Computed values

* MoZrP₂ (Imm2): r2SCAN, from the optical spectrum intraband plasma frequency 1.63 eV
* BaTeO₃ (R3m): HSE06 calculated energy gap 2.86 eV; vs experiment: BaTeO3 (P21/m): band gap = 3.7 eV (powder, diffuse reflectance)
* KBr₂Cl (P2/m): r2SCAN+rVV10 min ω_opt(Γ) 46 cm-1, highest zone-centre vibrational frequency including the LO shift 250 cm-1
* In₂AsP₃O₁₂ (P6₃): r2SCAN mean atomic volume 13.2 Å³ per atom
* BeMgNaF₅ (C2/c): r2SCAN calculated energy gap 8.11 eV
* Bi₂Pd (Fm3̄m): r2SCAN+rVV10, from the optical spectrum intraband plasma frequency 5.86 eV
* Mn3B4 (Immm): r2SCAN calculated energy gap 0.00 eV; vs experiment: band gap = 0 eV (metallic, no gap)
* NaMg3N (P63/mmc): r2SCAN+rVV10 total magnetic moment per atom 0.00 μB per atom
* EuS₂ (P2₁/c): r2SCAN total magnetic moment per atom 2.07 μB per atom
* Sn₂Cs₃Sb₂Br (I4cm): r2SCAN+rVV10 total magnetic moment per atom 0.00 μB per atom
* Pd4Pt5In2Sn (P4/mmm): r2SCAN imaginary part of the interband dielectric function averaged over 800–2500 nm 33.3, volume-normalized absorption cross-section of a small spherical particle in water, averaged over λ = 700–1350 nm 3.4 μm² per μm³, volume-normalized absorption cross-section of a small spherical particle in water, averaged over λ = 400–700 nm 12.6 μm² per μm³
* TiHf₂LiN₄ (I4̄m2): PBEsol isochoric thermal pressure coefficient γ_V at 300 K calculated with PBEsol 6.34 MPa/K
* orthorhombic SnAg₃: r2SCAN total magnetic moment per atom 0.00 μB per atom
* cinnabar-type HgSe: r2SCAN clamped-ion dielectric permittivity ε(∞) 10.12; vs experiment: HgSe (zincblende, F-43m): electronic permittivity = 15.9
* AlIr₂Ce (R3̄m): r2SCAN (remark: the magnetic order is undecided) total magnetic moment per atom 0.13 μB per atom
* GaCuSi₂As₄ (I4̄2m): a calculation of effective masses (r2SCAN on HSE06's structure, without spin-orbit coupling) average hole effective mass 0.30 m₀, electron density-of-states effective mass 0.29 m₀, effective electron mass m_n* in the direction of lowest mass 0.17 m₀, electron effective mass in the heaviest direction 0.21 m₀, vertical energy gap from the conduction band edge to the next band up 1.09 eV, hole density-of-states effective mass 0.85 m₀
* PbBr₂ (P6̄2m): r2SCAN+rVV10 heat of formation -1.03 eV/atom; vs experiment: PbBr2 (Pnma): formation enthalpy = -66.35 kcal/mol
* Au₂Cu (I4/mmm): phonons alone in PBEsol, at 300 K 300 K mean free path of conduction electrons 29.7 nm
* Sc2SnP (R-3m): r2SCAN mean atomic volume 21.7 Å³ per atom
* BaP₂O₅F₂ (C2): LDA mean atomic volume 13.1 Å³ per atom
* ThPo (Pm-3m): r2SCAN heat of formation -0.91 eV/atom
* BiIBrCl (Pnma): r2SCAN+D3 hole effective mass in the heaviest direction 2.57 m₀, hole density-of-states effective mass 4.20 m₀, VB1–VB2 splitting at the VBM 0.00 eV, minimum energy spacing between the highest and second-highest valence bands near the band edge 0.00 eV, limited electron DOS mass 1.71 m₀
* Bi₂Si₂O₇ (C2/m): a calculation of effective masses (r2SCAN on HSE06's structure, without spin-orbit coupling) average hole effective mass 1.03 m₀, electron density-of-states effective mass 0.86 m₀, effective electron mass m_n* in the direction of lowest mass 0.56 m₀, electron effective mass in the heaviest direction 1.83 m₀, vertical energy gap from the conduction band edge to the next band up 2.27 eV, hole density-of-states effective mass 1.72 m₀
* MoLi₄O₅ (P1̄): r2SCAN total magnetic moment per atom 0.00 μB per atom